First-principles data

According to optB88-vdW, LaAlSi (P-6m2) (on the lattice of SrAlSi) has a calculated energy gap of 0.00 eV.
According to PBEsol, Nb2CSi (P-6m2) has a calculated energy gap of 0.00 eV.
At the rSCAN level, dihafnium silicide (I4/mcm, No. 140) (lattice fixed to that of Hf2Ga) shows a calculated energy gap of 0.00 eV.
According to PBE, W5Nb3 (R32, No. 155) has a calculated energy gap of 0.00 eV.
According to SCAN, Mg3ZnO4 (I4/mmm, No. 139) ((001) plane strained biaxially by +2.4%) has a calculated energy gap of 3.20 eV.
According to r2SCAN, LiZnN (F-43m) (at 10 GPa) has a calculated energy gap of 1.39 eV. In the lab, LiZnN (F-43m) at ambient pressure shows a band gap of 1.91 eV (at an unstated temperature).
According to HSE06, SnSi3 (P3m1, No. 156) ((0001) plane strained biaxially by +1%) has a calculated energy gap of 0.62 eV.
According to LDA, wulfenite (lead(II) molybdate) (lattice fixed to that of BaMoO4) has a calculated energy gap of 2.96 eV.
At the GW (G0W0@PBE) level, BeZnS2 (P3m1, No. 156) (uniaxially strained by +2% along [0001]) shows a calculated energy gap of 4.26 eV.
According to LDA, CaPd2Si2 (I4/mmm, No. 139) (lattice fixed to that of CaNi2Si2) has a calculated energy gap of 0.00 eV.
According to PBE, anatase titania has a calculated energy gap of 2.14 eV. Experiment gives TiO2 (I41/amd) a band gap of 3.2 eV (anatase, bulk).
At the WC level, Ta2TiCN2 (P-6m2, No. 187) shows a calculated energy gap of 0.00 eV.
According to PBEsol, PtCu2 (Fd-3m, No. 227) (lattice fixed to that of MgCu2) has a calculated energy gap of 0.00 eV.
According to HSE06, rock-salt scandium antimonide has a calculated energy gap of 0.00 eV.
At the rev-vdW-DF2 level, chalcopyrite lithium gallium telluride shows a calculated energy gap of 1.67 eV. Experiment gives it a band gap of 2.31 eV (chalcopyrite).
According to PBEsol, SnGe (F-43m, No. 216) ((001) plane strained biaxially by -0.8%) has a calculated energy gap of 0.00 eV.
According to WC, ZnTe (F-43m) has a calculated energy gap of 1.21 eV. Experimentally, it has a band gap of 2.3 eV (bulk).
According to HSEsol, PbH2 (P42/mnm) has a calculated energy gap of 0.00 eV.
At the GFN1-xTB (tight binding) level, B2NP (I-42d, No. 122) shows a calculated energy gap of 2.90 eV.
At the WC level, MgZnO2 (P-6m2, No. 187) ((0001) plane strained biaxially by +1%) shows a calculated energy gap of 1.11 eV. Measurements on Mg0.5Zn0.5O (alloy) find a band gap of 4.5 eV (film).
At the HSE06@PBE level, villiaumite (sodium fluoride) ((001) plane strained biaxially by -0.5%) shows a calculated energy gap of 8.49 eV. When unstrained NaF (NaCl structure, Fm-3m) is measured, the band gap is 11.6 eV.
At the rSCAN level, Mg2Si (Fm-3m) (-2.25% biaxial strain in the (001) plane, other dimensions held) shows a calculated energy gap of 0.30 eV. In experiments on unstrained Mg2Si (cubic, Fm-3m), the band gap is 0.77 eV.
At the GW (G0W0@PBE) level, CaBe2Sb2 (P-3m1, No. 164) shows a calculated energy gap of 0.90 eV.
According to PBE0@PBE, rock-salt calcium selenide (Fm-3m, No. 225) has a calculated energy gap of 3.77 eV. Experimentally, it has a band gap of 3.85 eV (NaCl structure, 2 K, indirect, X-Gamma).